G0W0@r2SCAN predicts that BaS3O9 (#5) has a minimum direct G0W0 band gap (r2SCAN starting point) of 7.12 eV and an E_g,dir − E_g (G0W0 on r2SCAN) of 0.04 eV.
G0W0@r2SCAN gives PmS2 (P21/c) (remark: 4f levels left out) a minimum direct G0W0 band gap (r2SCAN starting point) of 2.15 eV and an E_g,dir − E_g (G0W0 on r2SCAN) of 0.74 eV.
G0W0@r2SCAN predicts that chalcopyrite magnesium silicon phosphide (#122) (start: r²SCAN) has a minimum direct G0W0 band gap (r2SCAN starting point) of 2.34 eV and an E_g,dir − E_g (G0W0 on r2SCAN) of 0.00 eV. Experiment gives it a band gap of 2.03 eV (chalcopyrite).
G0W0@r2SCAN gives ReSi18N30H11 (P1) (start: r²SCAN) a minimum direct G0W0 band gap (r2SCAN starting point) of 2.67 eV.
G0W0@r2SCAN gives AcS2 (#14) a minimum direct G0W0 band gap (r2SCAN starting point) of 2.66 eV and an E_g,dir − E_g (G0W0 on r2SCAN) of 0.60 eV.
G0W0@r2SCAN gives CuScS2 (#156) a minimum direct G0W0 band gap (r2SCAN starting point) of 2.47 eV and an E_g,dir − E_g (G0W0 on r2SCAN) of 0.75 eV. As measured, it has a smallest direct gap of 2.3 eV (optical absorption).
G0W0@r2SCAN gives ZnHfWO6 (#60) (start: r²SCAN) a minimum direct G0W0 band gap (r2SCAN starting point) of 5.30 eV and an E_g,dir − E_g (G0W0 on r2SCAN) of 0.00 eV.
G0W0@r2SCAN gives Sr2Ga2SiO7 (#4) a minimum direct G0W0 band gap (r2SCAN starting point) of 6.52 eV and an E_g,dir − E_g (G0W0 on r2SCAN) of 0.17 eV.
G0W0@r2SCAN gives chalcopyrite ZnGeSb2 (start: r²SCAN) a minimum direct G0W0 band gap (r2SCAN starting point) of 0.45 eV and an E_g,dir − E_g (G0W0 on r2SCAN) of 0.00 eV.
G0W0@r2SCAN gives Na3Si3N5 (P-1) a minimum direct G0W0 band gap (r2SCAN starting point) of 5.50 eV and an E_g,dir − E_g (G0W0 on r2SCAN) of 0.33 eV.
G0W0@r2SCAN predicts that boron phosphate (#20) has a minimum direct G0W0 band gap (r2SCAN starting point) of 10.73 eV and an E_g,dir − E_g (G0W0 on r2SCAN) of 0.00 eV.
G0W0@r2SCAN gives Na4MgIn2TiSe2S6 (#12) a minimum direct G0W0 band gap (r2SCAN starting point) of 2.13 eV and an E_g,dir − E_g (G0W0 on r2SCAN) of 0.08 eV.
G0W0@r2SCAN predicts that Tl6SeS2 (#157) (start: r²SCAN) has a minimum direct G0W0 band gap (r2SCAN starting point) of 1.69 eV and an E_g,dir − E_g (G0W0 on r2SCAN) of 0.18 eV.
G0W0@r2SCAN gives Al2WO6 (P-31m) a minimum direct G0W0 band gap (r2SCAN starting point) of 4.56 eV and an E_g,dir − E_g (G0W0 on r2SCAN) of 0.44 eV.
G0W0@r2SCAN predicts that boron oxide (#9) has a minimum direct G0W0 band gap (r2SCAN starting point) of 10.32 eV and an E_g,dir − E_g (G0W0 on r2SCAN) of 0.07 eV.
G0W0@r2SCAN predicts that K4SrCr3O12 (#147) (start: r²SCAN) has a minimum direct G0W0 band gap (r2SCAN starting point) of 6.11 eV and an E_g,dir − E_g (G0W0 on r2SCAN) of 0.00 eV.